First-principles data

| Compound | Symmetry | Case | experimental value | Method | Result |
|---|---|---|---|---|---|
| Np₂Fe₃Co | No. 194 | - | - | r2SCAN meta-GGA | width of the spectral range with hyperbolic behavior 0.00 eV; CIELAB chroma C*ab 2; L* 81; a* (+ red, − green) 1; b* 1; lowest plasma energy ħω_p over all polarisations 2.68 eV |
| RbMn₄O₈ | No. 8 | - | - | r²SCANh | calculated minimum vertical gap between the valence and conduction bands 1.83 eV; crystallographic density Dx 5.10 g/cm3; energy relative to competing phases 0 meV per atom |
| SrCuZn₂ | No. 63 | - | - | r2SCAN meta-GGA | volume per atom 20.7 Å^3/atom |
| Zr₈O₁₅ | No. 1 | - | - | r²SCAN with independent particles and G0W0's gap, at long wavelengths | Δn(ω→0) in the IPA 0.110; n(0) (IPA) 2.25 |
| NaIrSe2 | Fd-3m | temperature: 300 | - | PET-OMAD, anharmonic (SCPH), static frequency at 300 K, on a structure that the potential relaxed and DFT didn't | static-limit frequency of the softest q = 0 optical phonon at room temperature from SCPH with a machine-learned force field 49 cm⁻¹ |
| MgV₂Co₃Sb₃ | No. 44 | - | - | r2SCAN meta-GGA | volume per atom 16.4 Å^3/atom |
| ZnGa2GeN4 | I-42m | temperature: 300, grain: 2 | - | HSE06 hybrid DFT | lattice thermal conductivity along the most conductive direction at room temperature from the Boltzmann transport equation with HSE06 92.67 W/mK; isotropic average of κl at room temperature in the absence of isotopic disorder (HSE06 Boltzmann transport calculation) 100.07 W/mK; fraction of the scattering of heat-carrying phonons arising from four-phonon (4ph) processes in an HSE06 Boltzmann transport calculation at room temperature 3.1 %; mean free path above which phonons carry half of the heat at room temperature (Boltzmann transport, HSE06) 355.5 nm; aa component of the lattice thermal conductivity tensor at room temperature (phonon Boltzmann equation, DFT-HSE06) 88.82 W/mK; HSE06-BTE κl ∥ b at room temperature 88.82 W/mK |
| Ga₁₁Ti₂V₁₁O₄₈ | No. 1 | - | - | r2SCAN meta-GGA | E_f -2.37 eV/atom |
| tungsten disilicide (WSi₂) | No. 66 | - | - | Boltzmann transport in two models of scattering (r²SCAN's bands fitted to HSE06's, with spin-orbit coupling) | two-signed Seebeck coefficient S (T = 600 K) 50 μV/K |
| Sr₂CuAlO₅ | No. 46 | - | - | r2SCAN meta-GGA | crystallographic density Dx 4.94 g/cm3; energy relative to competing phases 61 meV per atom; E_coh 5.29 eV/atom; density of states at the Fermi level 0.13 per eV per atom |
| Au₃Hg | No. 51 | - | - | r2SCAN meta-GGA | magnetization M 0.00 μ_B/atom |
| NaAsSe₂ | No. 9 | - | NaAsSe2 (Pc): band gap 1.75 eV (powder, optical absorption edge) | DD-r²SCANH with spin-orbit coupling | calculated bandgap 1.98 eV |
| AlGe2Si2As | P3m1 | - | - | r2SCAN meta-GGA | shear modulus 56 GPa; Young's modulus 135 GPa |
| RbIrTaO₆ | No. 44 | - | - | r2SCAN meta-GGA | E_f -1.90 eV/atom |
| (331) CoAl₂ surface | No. 225 | spin polarization neglected | - | r2SCAN meta-GGA | E_surf 1.70 J/m^2 |
| Pb₃BiNiNb₃O₁₃ | No. 1 | - | - | r2SCAN meta-GGA | incompressibility 95 GPa |
| MgZr₂N₃ | No. 141 | - | - | r2SCAN meta-GGA | optical transmission window width above the lowest-energy plasmon 0.11 eV; width of the spectral range with hyperbolic behavior 0.00 eV; CIELAB chroma C*ab 25; L* 42; a* (+ red, − green) 24; b* -7 |
| Li₄Zn₂P₂S | No. 164 | - | - | r²SCAN+D4 | calculated minimum vertical gap between the valence and conduction bands 1.78 eV |
| BaMg₂Bi₂ | No. 164 | - | - | HSE06 with spin-orbit coupling | calculated bandgap 0.48 eV |
| Sr3Si4As | R-3m | - | - | r²SCAN+rVV10 | magnetization M 0.00 μ_B/atom |
| CsYMnSe3 | Cmcm | - | - | r²SCAN+rVV10 | magnetization M 0.00 μ_B/atom |
| NaInO2 | I41/amd | temperature: 300 | - | Boltzmann equation in PET-MAD, on a structure that the potential relaxed and DFT didn't | ratio of coherences' conductivity κC to total lattice thermal conductivity at room temperature (Boltzmann equation, machine-learned force field) 4.45 %; τ_4ph⁻¹/τ_tot⁻¹ for heat-carrying phonons at room temperature (machine-learned potential, Boltzmann equation) 20.8 %; phonon mean free path at 50% cumulative lattice thermal conductivity at room temperature (BTE, machine-learning potential) 56.5 nm; BTE-calculated a-axis lattice thermal conductivity κL at room temperature using a machine learning potential (MLP) 10.06 W/mK; lattice contribution to the thermal conductivity along b at room temperature (Boltzmann transport, ML interatomic potential) 10.06 W/mK; lattice contribution to the c-axis thermal conductivity at room temperature from Boltzmann transport theory with a machine learning potential (MLP) 8.85 W/mK |
| BeSi₄S₉ | No. 136 | temperature: 300 | - | r2SCAN meta-GGA | isotopically pure average lattice thermal conductivity at room temperature (r2SCAN, BTE) 4.83 W/mK; 4ph scattering rate Γ_4ph normalised by the total rate for heat-carrying modes at room temperature (BTE with r2SCAN force constants) 10.5 %; phonon MFP at 50% of cumulative κL at room temperature from the Boltzmann transport equation with r2SCAN 41.4 nm |
| Ba₄Si₄C₃ | No. 4 | temperature: 300 | - | Boltzmann equation in PET-MAD, on a structure that the potential relaxed and DFT didn't | average phonon linewidth-to-frequency ratio at room temperature from the Boltzmann transport equation with a machine-learned interatomic potential 6.42 %; ratio of coherences' conductivity κC to total lattice thermal conductivity at room temperature (Boltzmann equation, machine-learned force field) 30.94 %; τ_4ph⁻¹/τ_tot⁻¹ for heat-carrying phonons at room temperature (machine-learned potential, Boltzmann equation) 25.7 %; phonon mean free path at 50% cumulative lattice thermal conductivity at room temperature (BTE, machine-learning potential) 7.1 nm |